DFT results

monoclinic SnZnO2 (space group Pm), at a pressure of 12 GPa; r2SCAN+D3(BJ); volume 12.7 A^3/atom
luzonite-type InGa3P4 (space group P-43m); PET-OMAD-S (machine-learned potential); volume 21.4 A^3/atom
tetragonal KLaZr2Se6 (space group P4/mmm), at a pressure of 1.5 GPa; PET-OMat-S (machine-learned potential); volume 28.0 A^3/atom
monoclinic BiSb3Se2Te4 (space group Pm); PBE+D3(BJ); volume 30.2 A^3/atom
tetragonal Pb2Hg3S5 (space group I-4m2), under biaxial strain of -3% in the (001) plane; GGA-PBEsol; volume 28.2 A^3/atom
trigonal WAlN2 (space group P3m1), under biaxial strain of +3% in the (0001) plane; GGA-PBE; volume 11.8 A^3/atom
hexagonal FeSe (space group P6_3/mmc); rev-vdW-DF2; volume 15.3 A^3/atom; vs experiment: volume 17.02 Å³/atom (diffraction)
cubic NaCsGeCl6 (space group F-43m), under biaxial strain of +1.6% in the (110) plane; GGA-PBEsol; volume 29.8 A^3/atom
monoclinic ScInSi2O7 (space group C2/c); GGA-PBEsol; volume 11.8 A^3/atom
cubic CsHgBr3 (space group Pm-3m), uniaxial strain ∥ [111]: -1%; PET-MAD-S 1.6 (machine-learned potential); volume 34.9 A^3/atom; vs experiment: unstrained CsHgBr3 (Pm-3m): volume 38.42 Å³/atom (diffraction)
tetragonal GaInN2 (space group P4/nmm); PET-OMAD-S (machine-learned potential); volume 11.1 A^3/atom
tetragonal KAg2BN2 (space group I4/mmm); GGA-PBE; volume 15.5 A^3/atom